DFT results

formula & symmetry & system & functional & remark & result & experimental value \\
\hline
K6ZnTe4 & P63mc & +2% biaxial strain in the (0001) plane, other dimensions held & PBE & - & reciprocal of the direction-averaged inverse hole effective mass 0.763 m0; E_strained − E_unstrained 3.572 meV per atom; direction-averaged in-plane stress σip (positive for tension) 0.711 GPa & - \\
gray tin (tin) & - & - & PBEsol & - & a-axis length 6.537 Å; density 5.646 g cm⁻³; average nearest-neighbour interatomic distance 2.831 Å & a = 6.46 Å (gray tin, diamond, 298 K), density = 5.75 g/cm³ (grey, diamond, 298 K) \\
BaAl2HfO6 & P4/mmm & pressurized to 7.5 GPa & optB86b-vdW & - & electron effective mass m* 0.54 m0 & - \\
WMo3S6Se2 & Cm & - & PBE & doubtful: it includes the strain energy of another functional's geometry & formation energy per atom -0.8 eV per atom & - \\
Y2SrTiO6 & R32 & - & PBEsol & - & computed band gap Eg 2.3 eV & - \\
Ti5Ga4 & P63/mcm & +3% uniaxial strain along [0001], other dimensions held & r2SCAN & - & average nearest-neighbour interatomic distance 2.659 Å; shortest Ga–X distance (X in the first shell) 2.610 Å; largest Ga–ligand distance in the first coordination shell 2.884 Å & - \\
Hf2TiMoSi2 & P21/m & - & MACE-MPA-0 (machine-learned potential) & - & minimum optical phonon frequency ω_min at the Γ point (imaginary modes negative) 85.11 cm⁻¹ & - \\
Hf2SiN4 & Imma & - & PET-OMat-S (machine-learned potential) & - & V/N 12 Å^3/atom & - \\
Zr2Te3 & R-3 & uniaxial [0001] strain of +1.5%, laterally clamped & MACE-MPA-0 (machine-learned potential) & - & E_strained − E_unstrained 1.634 meV per atom; σ_uniaxial (tensile > 0) 1.190 GPa & - \\
Ru2NiGe2Si & P3m1 & pressurized to 3 GPa & PBE & - & DOS within ~0.2 eV of EF 0.960 states/eV per atom & - \\
Cd2ZnS3 & I-4m2 & +3% uniaxial strain along [100] & LDA & - & V/N 22 Å^3/atom & - \\
σ-Ta2Al & P42/mnm & at 2.5 GPa & r2SCAN & - & V/N 17 Å^3/atom & - \\
Hf3Co2Si3 & Cmcm & - & r2SCAN & - & DOS within ~0.4 eV of EF 0.667 states/eV per atom & - \\
Pt2Ni2SiGe3 & Pm & - & r2SCAN & - & a-axis length 5.455 Å; cell parameter along the b axis 3.559 Å; c lattice constant 5.999 Å; density 10.74 g cm⁻³; average nearest-neighbour interatomic distance 2.368 Å; angle β between the conventional lattice vectors a and c 90.16 deg & - \\
ordered HgSe0.4Te0.6 & R3m & - & Stillinger-Weber (force field) & - & V/N 31 Å^3/atom & - \\
ScGe2TaO6 & P4/mmm & - & PBEsol & - & a-axis length 3.971 Å; c lattice constant 8.037 Å; density 6.119 g cm⁻³; average nearest-neighbour interatomic distance 2.096 Å & - \\
Ag4FCl3 & P4/mmm & - & SevenNet-0 (machine-learned potential) & - & incompressibility 34 GPa & - \\
tetragonal BiOI & P4/nmm & +1.6% biaxial strain in the (001) plane, other dimensions held & RPBE & - & computed band gap Eg 1.6 eV & unstrained BiOI (P4/nmm): band gap = 1.71 eV (powder, optical absorption edge) \\
LiZn2 & P6/mmm & - & PET-OMat-S (machine-learned potential) & - & formation energy per atom -0.2 eV per atom & - \\
FePtP & P-62m & - & AM05 & - & total magnetic moment per atom 0.8 Bohr magnetons per atom & - \\
ordered ZnSe0.4Te0.6 & I-4m2 & - & RPBE & - & minimum optical phonon frequency ω_min at the Γ point (imaginary modes negative) 39.44 cm⁻¹ & - \\
Ti3Nb3Al2C4 & P-3m1 & -3% isotropic strain within the (10-10) plane & SevenNet-l3i5 (machine-learned potential) & - & E_strained − E_unstrained 24.76 meV per atom; direction-averaged in-plane stress σip (positive for tension) -10.18 GPa & - \\
SnSi2O6 & C2 & - & PBE & - & V/N 15 Å^3/atom & - \\
Be5Hf & P6/mmm & - & PBE & - & V/N 10 Å^3/atom & - \\
HfTa3Si4 & Pmmm & at 20 GPa & PBEsol & - & largest Hf–ligand distance in the first coordination shell 2.892 Å; volume strain εV -9.126 % & - \\
BaSnCSe & R3m & pressurized to 2 GPa & PBEsol & - & mean Fermi velocity ⟨vF⟩ 2.217 10⁵ m/s & - \\
spinel MgRh2O4 & Fd-3m & - & PBEsol & - & a-axis length 8.563 Å; density 6.224 g cm⁻³; average nearest-neighbour interatomic distance 2.023 Å & a = 8.5 Å (spinel, polycrystal) \\
Mn2CoPd & P4/mmm & uniaxial strain ∥ [001]: +1% & PBEsol & - & average strain perpendicular to the loading direction -0.370 % & - \\
IrPd2NiGe2 & P-4m2 & -1.2% uniaxial strain along [100] & PBE & - & DOS within ~0.2 eV of EF 0.416 states/eV per atom; E_strained − E_unstrained 0.691 meV per atom; σ_uniaxial (tensile > 0) -1.055 GPa & - \\
Lu2GaScO6 & P-6m2 & +1.5% shear strain between [11-20] and [1-100] & LDA & - & electron effective mass m* 0.84 m0 & - \\
Hf3ZrN4 & Cmmm & +1% biaxial strain in the (001) plane & PBE & - & V/N 12 Å^3/atom & - \\
SiCO4 & C2 & pressurized to 2.5 GPa & PBE & - & computed band gap Eg 4.7 eV & - \\